Computed values

delafossite CuRhO2 | DFT-PBEsol (remark: doubtful) | static k value: 13.4
tetragonal ordered Rb0.5K0.5Cl (No. 123), uniaxial strain ε = +1% along [100] | DFT-PBE | static k value: 6.2
anatase TiO2 (I41/amd) | DFT-PBE | static k value: 59.5 [lab value: static permittivity = 31 (anatase, average over directions)]
trigonal WMoS2Se2 (No. 156), +2.4% (0001) biaxial strain | PBE+D3(BJ) (remark: doubtful) | static k value: 13.5
orthorhombic HfSn3O8 (No. 21) | DFT-PBEsol | static k value: 9.9
SnSiO4 (Cmmm), +0.8% biaxial strain in the (100) plane | DFT (LDA) | static k value: 13.5
hexagonal aluminum nitride (AlN) (No. 194), initially NiAs-type | DFT-PBEsol | static k value: 18.1 [lab value: AlN (wurtzite, P63mc): static permittivity = 9.14]
trigonal Y2InN3 (No. 164) | DFT-PBEsol | static k value: 43.2
wurtzite aluminum antimonide, -1.5% (0001) biaxial strain | DFT-PBEsol (remark: doubtful) | static k value: 12.8 [lab value: unstrained AlSb (F-43m): static permittivity = 12.04]
orthorhombic ScAl2N3 (No. 71) | DFT-PBEsol | static k value: 34.9
rhombohedral LiNaClBr (No. 160), -3% (0001) biaxial strain | DFT-PBE | static k value: 9.9
In2AlP2As (Cm), +2% uniaxial strain along [010], other dimensions held | DFT-PBEsol (remark: doubtful) | static k value: 14.3
trigonal potassium hexafluorotitanate (K2TiF6) (No. 164) | DFT-r2SCAN | static k value: 7.8
AgHF2 (R-3m) | DFT-r2SCAN | static k value: 10.4
orthorhombic ordered Mg0.5Zn0.5O (No. 26), uniaxial strain ε = +1% along [100] | DFT-r2SCAN | static k value: 7.1
trigonal CdHgZn2S4 (No. 156), -1% (0001) biaxial strain | DFT-PBE (remark: doubtful) | static k value: 12.2
cinnabar-type mercury selenide | DFT-PBEsol (remark: doubtful) | static k value: 32.0 [lab value: HgSe (F-43m): static permittivity = 25.6]
cubic boron nitride (BN) (No. 216), +2% biaxial strain in (001), no Poisson relaxation | DFT-PBE | static k value: 7.2 [lab value: unstrained BN (cubic, F-43m): static permittivity = 7.1 (300 K, IR reflectivity)]
rhombohedral CsCdN3O6 (No. 146) | DFT-PBEsol | static k value: 6.8
wurtzite aluminum arsenide, +3% biaxial strain in (0001), no Poisson relaxation | DFT-PBE (remark: doubtful) | static k value: 12.3 [lab value: unstrained AlAs (zincblende, F-43m): static permittivity = 10.1 (298 K)]
trigonal ordered Ga0.5Al0.5P (No. 156), uniaxial strain ε = +1.5% along [11-20] | DFT-PBE | static k value: 11.6
Al4AsPSb2 (Pm), at 1.5 GPa | DFT-PBE (remark: doubtful) | static k value: 12.4
α-magnesium chloride (No. 166), +1% (0001) biaxial strain | PBE+D3(BJ) | static k value: 5.5
half-Heusler titanium cobalt antimonide (No. 216), ε = +2.4% along [110], all other strain components zero | DFT-r2SCAN | static k value: 30.4
orthorhombic ordered In0.25Al0.75Sb (No. 25), -2.25% (100) biaxial strain | DFT-PBE (remark: doubtful) | static k value: 15.3
2H-tin disulfide | PBE+D3(BJ) | static k value: 15.3 [lab value: static permittivity = 17.8 (in the basal plane, infrared reflectivity)]
hexagonal Al5C3N (No. 194), uniaxial strain ε = -1% along [0001] | DFT-PBEsol | static k value: 17.9
tetragonal Pb2HfTiO6 (No. 99) | DFT-PBEsol | static k value: 151.0
HfAsI (P3m1), +1% biaxial strain in the (0001) plane | PBE+D3(BJ) | static k value: 20.0
rhombohedral Ba2CuO2Cl (No. 166), +2% (0001) biaxial strain | DFT-PBEsol | static k value: 9.3
orthorhombic InGaAlP3 (No. 44) | DFT-PBEsol | static k value: 12.5
zinc-blende ZnS (F-43m), +1% uniaxial strain along [110], other dimensions held | DFT-PBE | static k value: 9.5 [lab value: unstrained ZnS (β, F-43m): static permittivity = 8.3]